[HSE] (001)-oriented Al₂O₅V surface [No. 63], 4.8 Å thick layer: largest local spin magnetic moment μ_spin = 0.771 Bohr magnetons
[PBEsol+SOC] C₃N [No. 65], V_N (q = 0), 32-atom host supercell (remark: doubtful: differences from other cells or methods may come from unequal k-meshes, smearings or other settings): largest local spin magnetic moment μ_spin = 1.922 Bohr magnetons
[HISS] Cl₄Pa [No. 141]: largest local spin magnetic moment μ_spin = 0.914 Bohr magnetons
[HSE] Ba2TiMnSe6, (10-10) film, about 12 Å thick, with Te for the outermost Se: largest local spin magnetic moment μ_spin = 3.626 Bohr magnetons
[r²SCAN] Co4InO8 [F-43m], (001) surface, 12.2 Å film: largest local spin magnetic moment μ_spin = 0.405 Bohr magnetons
[r²SCAN+rVV10] O₂₄RuY₁₅ [No. 148]: largest local spin magnetic moment μ_spin = 0.861 Bohr magnetons
[GGA-PBEsol] CeKS₄Si [No. 4]: largest local spin magnetic moment μ_spin = 0.955 Bohr magnetons
[PBEsol+SOC] CaCoF₅ [No. 15] (remark: not the ground state): largest local spin magnetic moment μ_spin = 3.103 Bohr magnetons, magnitude of the largest atomic orbital magnetic moment = 0.147 Bohr magnetons
[HLE16] Ni₄O₈Sr [No. 166]: largest local spin magnetic moment μ_spin = 1.523 Bohr magnetons
[HSE] I₂RbTl [No. 166], Cd_Tl, 1-in-7 replacement (remark: doubtful): largest local spin magnetic moment μ_spin = 0.555 Bohr magnetons
[HSE] FePd2Cu [P4/mmm], (110) surface, 7.7 Å film: largest local spin magnetic moment μ_spin = 3.550 Bohr magnetons
[GGA-PBEsol] CsCr5S8 [C2/m] (remark: not the ground state): largest local spin magnetic moment μ_spin = 2.767 Bohr magnetons
[r²SCAN] rhombohedral KNbO₃ [No. 160], Ni_Nb, doped with 11.1% nickel: largest local spin magnetic moment μ_spin = 0.043 Bohr magnetons
[r²SCAN] (100)-oriented BaNiO₅Y₂ surface [No. 71], 5.6 Å thick layer (remark: not the ground state; doubtful: two programs disagree under PBEsol): largest local spin magnetic moment μ_spin = 1.635 Bohr magnetons
[r²SCAN+D4] BaCuO₇P₂ [No. 2]: largest local spin magnetic moment μ_spin = 0.732 Bohr magnetons
[GGA-PBEsol] Ba2SH2 [P-3m1], As substituting for S, 1 in 6 (remark: doubtful: two programs disagree under PBEsol): largest local spin magnetic moment μ_spin = 0.522 Bohr magnetons
[GGA-PBEsol] Se₂Te₂TiZr, Sc_Zr in a sheet, 1-in-12 replacement: largest local spin magnetic moment μ_spin = 0.087 Bohr magnetons
[r²SCAN] (010)-oriented MnNaO₄Rb₂ surface [No. 11], 11.9 Å thick layer: largest local spin magnetic moment μ_spin = 1.548 Bohr magnetons
[HSE] Br₃Cs₂F₂IRu [No. 42]: largest local spin magnetic moment μ_spin = 1.716 Bohr magnetons
[HSE] CsSe₈V₅ [No. 12]: largest local spin magnetic moment μ_spin = 2.035 Bohr magnetons
[r²SCAN+D3(BJ)] Ag4BC23F20 [Imm2]: largest local spin magnetic moment μ_spin = 0.135 Bohr magnetons
[HSE] C₂Mg [No. 136], Re_Mg, 1-in-16 replacement (remark: doubtful: two programs disagree under PBEsol): largest local spin magnetic moment μ_spin = 0.563 Bohr magnetons
[LDA] (112̄0)-oriented CoFe₂Ni surface [No. 160], 6.2 Å thick layer: largest local spin magnetic moment μ_spin = 3.045 Bohr magnetons
[r²SCAN] F₆NaRu [No. 148] (remark: doubtful: it relaxed to a cell whose proportions differ from the given one's by over 8%): largest local spin magnetic moment μ_spin = 2.190 Bohr magnetons
[HSE] Bi₂Cs₂O₅ [No. 1], N_O (site 5 of 5), doped with 5% nitrogen: largest local spin magnetic moment μ_spin = 0.300 Bohr magnetons
[GGA-PBEsol] triclinic CaGe₂O₅, C_O (site 4 of 5), doped with 10% carbon (remark: doubtful: two programs disagree under PBEsol): largest local spin magnetic moment μ_spin = 1.004 Bohr magnetons
[r²SCAN] CrF₅SZn [No. 1]: largest local spin magnetic moment μ_spin = 2.540 Bohr magnetons
[HSE] F₅Rb₂Ti [No. 71]: largest local spin magnetic moment μ_spin = 0.785 Bohr magnetons
[r²SCAN] anatase O₂Ti [No. 141], V_Ti (q = 0), 30-atom host supercell (remark: doubtful): largest local spin magnetic moment μ_spin = 0.735 Bohr magnetons
[r²SCAN] CoO₆Sr₂U [No. 225]: largest local spin magnetic moment μ_spin = 2.540 Bohr magnetons
[HSE03] Cu₃Nb₂O₈ [No. 2] (remark: not the ground state): largest local spin magnetic moment μ_spin = 0.747 Bohr magnetons [lab value: ordered moment 0.89 μB (for Cu, the larger of two copper sites' moments, at 1.6 K, by neutron diffraction, on a powder)]
[HSE] F₈LaPd₂ [No. 12], Ni_Pd, 1-in-6 replacement: largest local spin magnetic moment μ_spin = 1.774 Bohr magnetons